DFT results

HSE06@PBE predicts that ordered InP0.75As0.25 in Cm has a theoretical band gap of 1.02 eV.
PBEsol predicts that Al6P5As in P-4m2 has a theoretical band gap of 1.30 eV.
PBE gives Ga3ScO6 in R3 a theoretical band gap of 2.94 eV.
PBE gives ordered Hf0.5Ti0.5Se2 in P21/m (P21/m configuration, 50% heteroatomic pairs) a theoretical band gap of 0.34 eV.
PBE0@PBE gives MgAl2O4 in Imma ((010) plane strained biaxially by -1.2%) a theoretical band gap of 7.19 eV.
PBEsol+D3(BJ) gives ordered In0.25Ga0.75S in P3m1 a theoretical band gap of 1.28 eV.
HSE06@PBE gives ZrGeO4 in I-4m2 a theoretical band gap of 4.62 eV.
vdW-DF-cx predicts that Cu4PtNi2Al in R-3m (at 6 GPa) has a theoretical band gap of 0.00 eV.
LAK gives ordered Mg0.5Cd0.5SnS2 in Cmmm (under an applied pressure of 4 GPa) a theoretical band gap of 0.00 eV.
HSE06@PBE predicts that Ba3SrNb2O9 in P-3m1 (strained +4.5% in shear between [1-100] and [11-20]) has a theoretical band gap of 4.79 eV.
PBEsol gives InGa5N6 in Cm ((001) plane strained biaxially by +3%) a theoretical band gap of 0.99 eV.
PBE gives MgSnAs2 in P3m1 a theoretical band gap of 0.00 eV.
rev-vdW-DF2 gives Ge2Cr2O5 in P-3m1 a theoretical band gap of 0.00 eV.
HSE03 predicts that a 2D slab of ordered W0.5Mo0.5O3 has a theoretical band gap of 2.11 eV.
HSE06@PBE predicts that ordered InSe0.5S0.5 in P-6m2 has a theoretical band gap of 1.09 eV.
HSE06 gives 2H-ScCuO2 in P63/mmc (+0.8% biaxial strain in the (0001) plane) (remark: doubtful: the step to a band edge, which was taken from another method's bands, may not hold here) a theoretical band gap of 3.80 eV. Measurements on unstrained ScCuO2 (phase not stated) find an optical gap of 3.3 eV.
HSE06@PBE gives ZnSO4 in F-43m a theoretical band gap of 6.47 eV.
LDA (VWN) predicts that GaN in P63/mmc (at 4.5 GPa) has a theoretical band gap of 1.18 eV. Experimentally, GaN (P63mc) at ambient pressure has a band gap of 3.34 eV.
PBEsol gives Au2GaBSi2 in P-6m2 (at the lattice parameters of Cu2GaBSi2) a theoretical band gap of 0.00 eV.
PBEsol gives CsRbSnFI5 in Imm2 a theoretical band gap of 0.50 eV.
LDA predicts that TlInS2 in I4/mcm (at the lattice parameters of TlInSe2) has a theoretical band gap of 0.91 eV. Measurements on unstrained TlInS2 (C2/c) find a band gap of 2.2 eV (indirect).
PBE gives GeO2 in C2/c a theoretical band gap of 3.22 eV. Measurements on GeO2 (rutile, P42/mnm) find a band gap of 4.68 eV.
PBEsol predicts that ordered Mg0.5Cd0.5GaAlO4 in Imm2 has a theoretical band gap of 2.79 eV.
LAK predicts that GaAlNAs in P3m1 ((0001) plane strained biaxially by -2%) has a theoretical band gap of 0.00 eV.